The (110) surface plane of NaH (sodium hydride) [No. 225] (8.5 Å film) was studied in PBE0@PBE, where its calculated min. direct gap equals 5.162 eV. Within rev-vdW-DF2, the (001) surface of InTaS2Se2 [P21/c] (6.3 Å film) is found to have a calculated min. direct gap of 1.012 eV. Within HSE06@PBE, an atomically thin sheet of Si$_{2}$Ge$_{2}$H (with F for the outermost H) is found to have a calculated min. direct gap of 1.150 eV. Within HSE06@PBE, wurtzite-derived magnesium germanium nitride is found to have a calculated min. direct gap of 4.286 eV. In the lab, MgGeN2 (Pna21) shows a band gap of 4.28 eV (film, optical transmittance). Sc2AlN3 [Immm] was studied in LDA, where its calculated min. direct gap equals 1.475 eV. Within PBE, the (11$\bar{2}$0) surface plane of Pb$_{3}$Cd$_{2}$SeTe$_{4}$ [No. 166] (8.8 Å film) is found to have a calculated min. direct gap of 0.762 eV. Within PBE+D4, a (110)-oriented slab of InAs (indium(III) arsenide) (about 9 Å thick, with Sb for the outermost As) is found to have a calculated min. direct gap of 0.643 eV. A (001)-oriented slab of SiO$_{2}$ (silicon dioxide) (about 8 Å thick, with Hf for the outermost Si) was studied in PBEsol, where its calculated min. direct gap equals 1.038 eV. The (11$\bar{2}$0) surface plane of CaCd$_{2}$P$_{2}$ [No. 164] (6.4 Å film) was studied in PBEsol, where its calculated min. direct gap equals 0.444 eV. As measured, bulk CaCd2P2 (P-3m1) has a band gap of 1.58 eV (powder, photoluminescence). Within LDA (VWN), a sheet of SnGeS2 [P21/m] (1 layer) is found to have a calculated min. direct gap of 1.399 eV. Within PBEsol, ordered AlP$_{0.5}$As$_{0.5}$ [No. 160] is found to have a calculated min. direct gap of 2.090 eV. Within optB88-vdW, a (10-10) film of GaAl5N6 (about 9 Å thick ({11-20} on the underlying hexagonal axes)) is found to have a calculated min. direct gap of 2.835 eV. An atomically thin sheet of monoclinic indium monoselenide (2 layers) was studied in HSE06@PBE, where its calculated min. direct gap equals 2.318 eV. In the lab, bulk InSe (rhombohedral, R3m) shows a smallest direct gap of 1.35 eV. Within HSE06@PBE, the (010) surface of GeSiO4 [Pc] (7.1 Å film) is found to have a calculated min. direct gap of 4.958 eV. The (110) surface plane of zincblende gallium(III) nitride (4.9 Å film) was studied in PBE, where its calculated min. direct gap equals 1.836 eV. In experiments on bulk GaN (zincblende, F-43m), the band gap is 3.3 eV (0 K). Ga$_{2}$AlAs$_{2}$Sb [No. 8] was studied in HSE06, where its calculated min. direct gap equals 1.125 eV.